| formula | symmetry | system | functional | remark | result | measured |
|---|---|---|---|---|---|---|
| Al1 C2 Nb4 Ti1 | P$\bar{6}$m2 | lead substitutional on aluminum, 1 out of 4 | GGA-PBE | doubtful: the cells may differ in a second way, such as a distortion that only some of them made, so their differences needn't come from the stated change | density of states within about 0.4 eV of the Fermi level 0.690 states/eV per atom | - |
| Mo1 Se1 Te1 | P$\bar{6}$m2 | - | rev-vdW-DF2 | - | lattice constant a 3.416 Å; lattice constant c 13.53 Å | - |
| iron(II,III) oxide | I4$_1$/amd | cobalt substitutional on iron (4-fold site), 1 out of 12 | r²SCAN | - | density of states within about 0.4 eV of the Fermi level 0.434 states/eV per atom; spin polarisation near the Fermi level -70.22 %; net spin moment of the cell 19 μB; largest spin moment on one atom 3.870 μB | - |
| AgAsO2 | C2 | - | SevenNet-l3i5+D3(BJ) (machine-learned potential) | - | volume 16.2 Å³/atom | - |
| C54 TiGe2 | Fddd | (001) surface, 11.0 Å film | GGA-PBEsol | - | density of states within about 0.2 eV of the Fermi level 0.760 states/eV per atom | - |
| Ge2 N4 Si1 | P2$_1$/m | (010) face, d$_{slab}$ = 7.6 Å | optB86b-vdW | - | computed smallest direct gap 0.928 eV | - |
| TaSiC2 | P63mc | - | PET-MAD-S 1.6 (machine-learned potential) | - | volume 12.3 Å³/atom | - |
| 4H-silicon carbide | - | - | GGA-PBE | - | volume 10.5 Å³/atom | SiC (R3m): volume 10.33 Å³/atom (diffraction) |